Calculated properties

We ran PBEsol on Al3Sc7 [Immm] and found that its bulk modulus K is 70 GPa.

When Sc2TiIr5B2 [P4/mbm] is calculated with r2SCAN+rVV10, the formation energy per atom is -0.96 eV/atom.

We ran PBE0 on IrCa4O6 [R-3c] and found that its calculated direct gap Eg^dir is 2.15 eV, its crystal density is 5.31 g/cm^3 and its ΔE vs. competing phases is 21 meV per atom.

When ordered CuGa0.5Al0.5Se2 [I-4] is calculated with derived from AMSET without the carriers' screening of phonons (r2SCAN's bands fitted to HSE06's, with spin-orbit coupling), and from the phonons' Boltzmann equation (r2SCAN), the zT_max (n-type, 300 K, calculated κ_lat) is 0.0216.

We ran r2SCAN on AlMg4Sc3 [Im-3m] and found that its magnetization M is 0.00 μB/atom.

When ZnCu2SiTeSe3 [Cm] is calculated with r2SCAN, the magnetization M is 0.00 μB/atom.

We ran r2SCAN+rVV10 with the gap of HSE06, with independent particles on V2MgO5 [Cmcm] and found that its k_film(193 nm) is 0.06 and its index of refraction of the film at 193 nm is 2.39.

We ran AMSET without the carriers' screening of phonons (r2SCAN's bands fitted to HSE06's, with spin-orbit coupling) on Cu4GeO4 [P42/n] and found that its AMSET-calculated hole mobility μh at 600 K is 3 cm2/V·s, its p-type PF_max (AMSET, 600 K) is 6.3 μW/(cm K²), its Seebeck coefficient calculated with AMSET at 600 K and a hole concentration of 10¹⁹ cm⁻³ is 524 uV/K, its figure of merit zT at 600 K and optimal hole doping, using an assumed value of κl is 0.31, its μh (AMSET, 600 K, second-best axis) is 3 cm2/V·s and its polar optical phonon scattering rate of holes in the pure crystal at 600 K is 217.1 per ps.

We ran Boltzmann equation in r2SCAN on CdAg2SiSe2S2 [Pc] (temperature: 300) and found that its average frequency-normalised phonon broadening at 300 K at the r2SCAN level is 7.2 %.

We ran HSE06 on La3WO9B [P63] and found that its magnetization M is 0.00 μB/atom.

We ran r2SCAN on the (112) surface of Pt8Ho2B [Pm] and found that its surface energy γ is 1.60 J/m2.

When SrCo2Ge2 [I4/mmm] is calculated with r2SCAN+rVV10, the formation energy per atom is -0.36 eV/atom.

When Ti2Zn3O7 [Cmc21] is calculated with r2SCAN, the r2SCAN-BTE κl ∥ a at 300 K is 2.70 W m-1 K-1, the lattice thermal conductivity along the b axis at 300 K (BTE, r2SCAN) is 3.03 W m-1 K-1, the r2SCAN BTE lattice thermal conductivity along c at 300 K is 2.97 W m-1 K-1, the r2SCAN BTE mean free path Λ50 at 50% thermal conductivity accumulation at 300 K is 16.4 nm, the directionally averaged lattice thermal conductivity κl at 300 K for a monoisotopic composition (Peierls–Boltzmann equation, r2SCAN) is 2.91 W m-1 K-1 and the four-phonon contribution to the total scattering rate of heat-carrying phonons at 300 K (BTE, r2SCAN) is 12.0 %.

When Sc4SbTe3 [I4/mmm] is calculated with r2SCAN+rVV10, the crystal density is 5.65 g/cm^3, the ΔE vs. competing phases is 50 meV per atom, the cohesive energy is 4.67 eV/atom and the DOS at the Fermi level is 0.58 per eV per atom.

When Sc2CoCuSn2 [P-4m2] is calculated with r2SCAN, the crystal density is 6.24 g/cm^3, the ΔE vs. competing phases is 43 meV per atom, the cohesive energy is 4.36 eV/atom and the DOS at the Fermi level is 0.19 per eV per atom.

We ran Ziman's formula (on r2SCAN's electron-phonon coupling, with PBEsol's spin-orbit correction) on La2Pd6Sb [R-3m] (spin-orbit: if heavy) and found that its (1/ρ)(dρ/dT) of the phonon-limited resistivity at 300 K in r2SCAN with any SOC correction is 0.343 % per K.

When kesterite-type CZGeS is calculated with r2SCAN, the average volume per atom is 18.5 Å^3/atom.

We ran PBEsol on L21 InPd2Sc (wavelength: 800, thickness: 10) and found that its lowest plasma energy ħω_p over all polarisations is 5.76 eV, its ratio of the two largest principal plasma energies (smaller/larger) is 1, its reflectance R at λ = 800 nm is 77 %, its LSPR quality factor −ε′/ε″ (λ = 800 nm) is 1.57, its L* value is 66 and its CIELAB red–green component is 0.00.

We ran HSE06 with spin-orbit coupling where it matters, at 300 K on orthorhombic SiP [Cmc21] and found that its hole density-of-states effective mass (HSE06) is 1.64 mₑ.

When SrNb8O14 [Pbam] (temperature: 600) is calculated with r2SCAN, the r2SCAN BTE lattice thermal conductivity along c at 600 K is 2.75 W m-1 K-1.

When La3Cu4Ga4 [Immm] is calculated with r2SCAN, the crystal density is 6.92 g/cm^3, the ΔE vs. competing phases is 35 meV per atom, the cohesive energy is 4.00 eV/atom and the DOS at the Fermi level is 0.80 per eV per atom.

When Ba5Sb2O2 [Ima2] is calculated with HSE06, the calculated band gap is 1.61 eV.

We ran Boltzmann equation in r2SCAN+rVV10 on ZnTe (zinc telluride) [F-43m] (temperature: 300) and found that its average lattice thermal conductivity at 300 K (r2SCAN+rVV10) is 20.58 W m-1 K-1, its r2SCAN BTE phonon thermal conductivity κph in the direction of poorest heat conduction at 300 K is 20.58 W m-1 K-1, its ratio of maximum to minimum directional lattice thermal conductivity at 300 K from the Boltzmann transport equation with the r2SCAN functional is 1.00, its r2SCAN Boltzmann-equation mean phonon linewidth relative to frequency at 300 K is 1.07 % and its relative coherence contribution to the lattice thermal conductivity at 300 K (BTE, r2SCAN) is 0.71 %. Experimentally, ZnTe (F-43m) has a thermal conductivity of 18 W/(m K) (300 K).

When RuMgLaSrO6 [P21] is calculated with r2SCAN, with HSE06's ε∞, the maximum phonon frequency ω_max at Γ (with NAC) is 745 1/cm and the static birefringence is 0.406.

We ran r2SCAN on the (010) surface of ZnCu2SiTe2Se2 [P1] and found that its surface energy γ is 0.40 J/m2.

When ordered CuGaTe1.5S0.5 [C2] is calculated with r2SCAN+rVV10, the r2SCAN-BTE κl ∥ a at 300 K is 8.38 W m-1 K-1, the lattice thermal conductivity along the b axis at 300 K (BTE, r2SCAN) is 8.08 W m-1 K-1, the r2SCAN BTE lattice thermal conductivity along c at 300 K is 7.91 W m-1 K-1, the r2SCAN BTE mean free path Λ50 at 50% thermal conductivity accumulation at 300 K is 121.5 nm, the directionally averaged lattice thermal conductivity κl at 300 K for a monoisotopic composition (Peierls–Boltzmann equation, r2SCAN) is 8.26 W m-1 K-1 and the 4ph share of heat-carrying phonon scattering at T = 300 K in vdW-corrected r2SCAN is 13.8 %.

We ran HSE06 with spin-orbit coupling where it matters, averaged at 300 K, over all directions on RbZn4P3 [P4/mmm] and found that its average hole effective mass (HSE06) is 0.73 mₑ.

When RuTa4 [R-3m] (spin-orbit: if heavy) is calculated with the bands' velocities (r2SCAN, with PBEsol's spin-orbit correction), the intraband plasma energy at the r2SCAN level is 5.05 eV.

We ran Boltzmann equation in r2SCAN on Ca4ZnO5 [R-3m] (temperature: 300) and found that its average κL (r2SCAN, 300 K) is 2.8 W m-1 K-1, its r2SCAN BTE phonon thermal conductivity κph in the direction of poorest heat conduction at 300 K is 1.47 W m-1 K-1, its ratio of maximum to minimum directional lattice thermal conductivity at 300 K from the Boltzmann transport equation with the r2SCAN functional is 2.40, its r2SCAN Boltzmann-equation mean phonon linewidth relative to frequency at 300 K is 6.70 % and its relative coherence contribution to the lattice thermal conductivity at 300 K (BTE, r2SCAN) is 21.00 %.

We ran r2SCAN on MnCo5Ga2 [P4/mmm] and found that its crystal density is 8.79 g/cm^3, its ΔE vs. competing phases is -24 meV per atom, its cohesive energy is 4.26 eV/atom and its DOS at the Fermi level is 0.39 per eV per atom.

We ran Boltzmann equation in r2SCAN+U on VHfO4 [P2/c] (temperature: 300, grain: 20) (remark: without scattering by spins) and found that its Tr(κph)/3 at 300 K from the phonon Boltzmann equation at the r2SCAN+U level is 8.28 W m-1 K-1, its lattice thermal conductivity along the least conductive direction at 300 K (BTE, r2SCAN+U) is 6.02 W m-1 K-1, its lattice thermal conductivity anisotropy κ_max/κ_min at 300 K (r2SCAN+U, BTE) is 1.61 and its orientationally averaged lattice contribution to the thermal conductivity for a crystallite size of 20 nm at 300 K (DFT+U, r2SCAN functional) is 3.6 W m-1 K-1.

We ran r2SCAN+rVV10 on NaInCl4 [P2/c] and found that its formation energy per atom is -1.67 eV/atom.